Calculated properties

Compound  Space group  System  Method  Remark  Result  expt.
Sc2Se2Te  Immm  -  PET-OMat-S (machine-learned potential)  -  formation energy -1.52 eV per atom  -
Ti2CN  P63/mmc  -  PBEsol  -  D(E) averaged from about 0.2 eV below to about 0.2 eV above EF 0.395 states/eV per atom  -
In6N5As  P31m  -  HISS  -  calculated energy gap 0.91 eV  -
BaAl2H2  P-3m1  -  PBEsol  without LO-TO splitting  highest-frequency Γ mode without LO–TO splitting 1379 1/cm  -
L13 Pt3Cu  -  -  PBEsol  -  D(E) averaged from about 0.2 eV below to about 0.2 eV above EF 0.825 states/eV per atom; Fermi-surface average of vF 5.038 10⁵ m/s; Drude ħω_p (rms average over x, y and z) 7.433 eV; ⟨ρλ⟩ (orientational average) 5.899 10⁻¹⁶ Ω m²  -
WMoGa  I4mm  -  HSE06  -  D(E) averaged from about 0.2 eV below to about 0.2 eV above EF 0.606 states/eV per atom; Fermi-surface average of vF 4.880 10⁵ m/s; VRH shear modulus G 102.7 GPa; modulus of elasticity (Hill average) 267.8 GPa; elastic stiffness constant C11 367.1 GPa; elastic stiffness constant C12 172.0 GPa  -
RuTeF  P3m1  -  PBEsol  doubtful: the run may have ended in a false, metastable or unconverged electronic or spin state  D(E) averaged from about 0.2 eV below to about 0.2 eV above EF 1.360 states/eV per atom; Fermi-surface average of vF 1.426 10⁵ m/s; maximum local spin moment 0.000 μB  -
InGaSTe2  Cc  (001)-plane biaxial strain: -1.5%  r2SCAN  without LO-TO splitting  highest-frequency Γ mode without LO–TO splitting 372 1/cm  -
PNO  I212121  -  vdW-DF2  -  atomic volume 12.9 Å^3/atom  -
chromium disilicide  P4/mmm  -  PET-OMat-S (machine-learned potential)  not the ground state  atomic volume 13.6 Å^3/atom  CrSi2 (P6422): volume 12.02 Å³/atom (diffraction)
GaAlN2  R3m  -  DD-r2SCANH  -  calculated energy gap 4.48 eV  -
GeSi3  P3m1  -  ωB97X  -  calculated min. direct gap 5.727 eV  -